Formula; Space group; Case; Theory; V/N [Å³ per atom]; expt.
tetragonal scheelite bismuth vanadate; I4₁/a; -; SevenNet-0 (machine-learned potential); 13.2; BiVO4 (Pbcn): volume 13.51 Å³/atom (diffraction)
paramontroseite vanadium dioxide; -; ε_biax = -1% in the (001) plane; DFT-r2SCAN; 10.4; unstrained VO2 (Pnma): volume 11.21 Å³/atom (diffraction)
In2SeS5; P1; -; HSE06+D3(BJ); 24.5; -
YGaO₂S; P4mm; -; DFT-PBEsol; 15.2; -
In₃NAs₂; P3m1; ε_biax = -1% in the (101̄0) plane; DFT-HSE06; 23.6; -
Cs₄TlI₄Cl; I4; uniaxially strained by +1.6% along [100]; DFT-r2SCAN; 54.0; -
2H-WSe2; P63/mmc; -2% uniaxial strain along [0001]; r2SCAN+D3(BJ); 20.2; unstrained WSe2 (P63/mmc): volume 20.15 Å³/atom (diffraction)
HfZnCuAl intermetallic; F4̄3m; -; MACE-MPA-0 (machine-learned potential); 15.2; -